BaMg2Se3 [Immm, No. 71] by r²SCAN+rVV10 → rigidity modulus 28 GPa, modulus of elasticity 71 GPa
LaPtSi2 [Cmcm] by r²SCAN → ρ 8.24 g/cm3, decomposition energy ΔEd (compound minus competing phases) -23 meV atom⁻¹, E_coh per atom 5.83 eV per atom, density of states at the Fermi level 0.33 per eV per atom
BaAlSi5O2N7 [P1, No. 1] by r²SCAN → bulk elastic modulus 164 GPa
AgIn2AsTe2 [I-4m2], (001) surface by r²SCAN+rVV10 (remark: may be polar) → surface formation energy 0.90 J m-2
Sr3Sc4O9 [R3, No. 146] by HSE → calculated electronic band gap 5.13 eV
SrPt2B (11-20) [P6222, No. 180] by r²SCAN → work function 3.06 eV
LiMoS2 [P-1, No. 2] by HSE → calculated electronic band gap 1.62 eV
Cd4TeSe3 [P-43m] by HSE → calculated electronic band gap 1.40 eV
In2Te [P-3m1, No. 164] by derived from the RPA on the volume (on r²SCAN's orbitals) → density (RPA) 6.45 g/cm3 [lab value: In2Te (phase not stated): density 6.47 g/cm³]
CaNiIn2 (130) [Cmcm, No. 63], nonmagnetic calculation by r²SCAN → work function 3.67 eV
Hf3MnFe8 [R3m, No. 160] by r²SCAN → formation energy from the elements -0.21 eV per atom
Cs2B6H6 [Fm-3m, No. 225] by r²SCAN → mean atomic volume 15.7 A^3/atom [lab value: volume 15.62 Å³/atom (diffraction)]
Cd2Zn2TeSe3 [C2, No. 5] by G0W0 with spin-orbit coupling → calculated electronic band gap 1.84 eV
Sc2Au2Sn (111) [P4/mbm, No. 127] by r²SCAN → work function 3.82 eV
Ti4TaC4 [C2/m, No. 12] by r²SCAN → mean atomic volume 11.5 A^3/atom
Sr2Nb5O9 [P4/mmm, No. 123] by r²SCAN → ρ 6.28 g/cm3, decomposition energy ΔEd (compound minus competing phases) 17 meV atom⁻¹, E_coh per atom 6.62 eV per atom, density of states at the Fermi level 0.15 per eV per atom
FeAs2 [Pnnm] by HSE → calculated Eg^dir 1.74 eV, calculated Eg (with SOC) 1.31 eV [lab value: band gap 0.2 eV (marcasite/loellingite type, 300 to 550 K, thermal gap, from slope Eg/2kT, resistivity vs temperature)]
NaBaScSi2O7 [P21/m, No. 11] by r²SCAN → mean atomic volume 13.4 A^3/atom [lab value: volume 13.35 Å³/atom (diffraction)]
ZrCr2 (100) [Cmcm, No. 63] by r²SCAN → surface formation energy 2.01 J m-2
Cu2CoSiO5 [C2/m, No. 12] by r²SCAN+U → mean atomic volume 11.4 A^3/atom
calcium fluoride [Fm-3m, No. 225] by r²SCAN+rVV10 → ρ 3.26 g/cm3, E_coh per atom 5.62 eV per atom [lab value: density 3.18 g/cm³ (CaF2 type), cohesive energy 1548 kJ/mol, or 5.348 eV per atom]
Sr2Sn [Fm-3m, No. 225], light: 638, lifetime: 1, gap: HSE06, bands: semilocal by HSE06, with r²SCAN's spin-orbit correction → calculated cell absorber Eg 0.84 eV
CaIr2Ge2 [I4/mmm, No. 139] by r²SCAN → calculated electronic band gap 0.00 eV
ZrVO4 [P2/c], u: 9.0, double counting: following, bands: pbesol, kelvin: 600 by PBEsol+DMFT at 600 K with U = 9 eV, paramagnetic → Eg (DMFT, paramagnetic) 0.61 eV, largest persistent on-site moment along one axis in the paramagnetic DMFT solution 0.99 μ_B, maximum instantaneous local moment along a single axis (DMFT) 1.52 μ_B